Zr2Sn (space group Pnma), (001) surface, 4.6 Å film / HSE06 / theoretical band gap Eg 0.00 eV
Ruddlesden–Popper O7Sr3Ti2 (space group I4/mmm), Ti-site Pb, on 1 of 4 sublattice sites / LDA+U / theoretical largest spacing between adjacent energy levels near the Fermi level 2.088 eV / theoretical electronic gap between occupied and empty levels 2.088 eV; vs measured: undoped O7Sr3Ti2 (I4/mmm): band gap = 3.22 eV (powder, photoelectrochemical photocurrent spectrum)
Na2O4RbSb(100) surface (space group I-42m), d_slab = 14.9 Å / r2SCAN / surface energy 0.57 J m-2
AgCdInS3(010) surface (space group Cm), d_slab = 4.1 Å / PBEsol / valence band maximum below the vacuum level 5.65 eV
Ba2N3V (space group Cmcm), neutral N monovacancy (5-fold site), 36 atoms per supercell / r2SCAN (remark: doubtful: the moment doesn't fit the electron count, so bands are partly filled on this k-mesh) / cell spin magnetic moment 0.833 Bohr magnetons / maximum site-projected spin moment 0.152 Bohr magnetons
wolframite-type GaO4Ta(010) surface (space group P2/c), d_slab = 16.7 Å / HISS+SOC / valence band maximum below the vacuum level 9.46 eV
Pt12W (space group Im-3), neutral Pt monovacancy, 26 atoms per supercell / r2SCAN+SOC / DOS within ~0.4 eV of EF 0.971 states/eV per atom
Ge3Ir7NiSn (space group Cm) / N12 (remark: doubtful: it includes the strain energy of another functional's geometry) / ΔHf -0.21 eV/atom
Al7Ba2InIr2 (space group P2/m) / HISS / alloy formation enthalpy from the Pmma parent compounds BaIrIn4 and BaIrAl4 62.04 meV/atom
Fe3Sn(111) surface (space group Pm-3m), d_slab = 8.6 Å / r2SCAN / WF 4.50 eV
VMo2TaS8 (space group P-6m2), neutral S vacancy (site 4 of 4), 36-atom cell / r2SCAN+D3(BJ) (remark: doubtful: the cells may be in different spin or electronic states, so their differences needn't come from the stated change) / DOS within ~0.4 eV of EF 0.283 states/eV per atom / spin polarisation in the vicinity of the Fermi level 15.75 % / cell spin magnetic moment 4.979 Bohr magnetons
ordered PtS0.5Se1.5 (space group Pm), 2D form, 2-layer / HSE06+D3 / mean nearest-neighbor separation 2.445 Å / thickness between the outermost atoms 8.125 Å / average spacing between adjacent layers 5.368 Å
LaN2Zr (space group R-3m) / r2SCAN / lattice constant a 3.384 Å / length of lattice vector c 17.69 Å
CuGaO6Ti2 (space group R3), Cu-site Co, on 1 of 4 sublattice sites / AM05 / cell spin magnetic moment 2 Bohr magnetons / maximum site-projected spin moment 1.986 Bohr magnetons
Ga2AlP2Sb (space group Cm) / MACE-MPA-0+D3(BJ) (machine-learned potential) / polycrystalline shear modulus in the Voigt-Reuss-Hill approximation 37.99 GPa / Young's modulus E in the Hill approximation 98.01 GPa / Hill-averaged Poisson ratio 0.290 / empirically estimated Vickers hardness 5.736 GPa / isotropic aggregate VP 5.483 km s⁻¹ / transverse sound velocity vt of the polycrystalline aggregate 2.982 km s⁻¹
B2F8V (space group C2/m), neutral B interstitial, 33 atoms per supercell / rVV10 / cell spin magnetic moment 10 Bohr magnetons / maximum site-projected spin moment 2.466 Bohr magnetons
Nb6Mn7 (space group R-3m), (10-11) surface, 8.2 Å film / PBEsol / mean nearest-neighbor separation 2.498 Å / slab thickness between the outermost nuclei 7.706 Å / minimum interatomic distance 2.309 Å
Hf2SiZn (space group P2_1/m) / PBEsol / ΔHf -0.59 eV/atom
AgCsKSb (space group P2_1/m), neutral Ag-on-K antisite, relative to the pure elements, supercell of 32 atoms / r2SCAN+rVV10 / ΔEf 1.63 eV
Y3RhGa3Si2 (space group P31m), neutral Y interstitial, 27-atom cell, from the pure elements / PBEsol / ΔEf 5.42 eV
BaSrPbGe (space group C2) / r2SCAN+rVV10+SOC / DOS within ~0.4 eV of EF 0.375 states/eV per atom
AgPt6Sn (space group P4/mmm), Ag-site Li, on 1 of 4 sublattice sites / LDA / DOS within ~0.4 eV of EF 0.833 states/eV per atom
Hf2N3Y (space group C2/m), N-site C (site 1 of 2), on 1 of 15 sublattice sites / r2SCAN+SOC (remark: doubtful: it includes the strain energy of another functional's geometry) / energy of substitution 1.51 eV
BaO5RhSr2(010) surface (space group Immm), d_slab = 8.9 Å / PBEsol+DMFT / largest lasting magnetic moment of any d shell in the paramagnetic regime 0.906 Bohr magnetons / largest equal-time local magnetic moment of any d shell 1.582 Bohr magnetons
IPSrZr(11-20) surface (space group R3m), d_slab = 8.1 Å / HSE06 (remark: doubtful: it includes the strain energy of another functional's geometry) / surface energy 0.56 J m-2
Ag3SeF2 (space group Immm) / HSE06 / DOS within ~0.4 eV of EF 0.173 states/eV per atom
F2NiS2Se4 (space group Cm) / LDA / alloy formation enthalpy from the P-1 parent compounds NiS6F2 and NiSe6F2 27.14 meV/atom
rock-salt SeSn (space group Fm-3m), Sn-site Be, on 1 of 27 sublattice sites / SevenNet-0 (machine-learned potential) / energy of substitution -0.07 eV
AlGaInP3 (space group Cc) / v2-sregTM (remark: doubtful) / electron effective mass m* 0.36 m0
Pd5CuGa6 (space group C2/m), neutral Pd vacancy (site 2 of 3), 36-atom cell / PBEsol / DOS within ~0.4 eV of EF 0.296 states/eV per atom
Co2Rh3Ru3(11-20) surface (space group R-3m), d_slab = 6.6 Å / PBEsol / magnetic moment 0.47 μB/atom
Mg2N3Ta(010) surface (space group C2/m), d_slab = 4.6 Å / r2SCAN (remark: doubtful) / WF 4.61 eV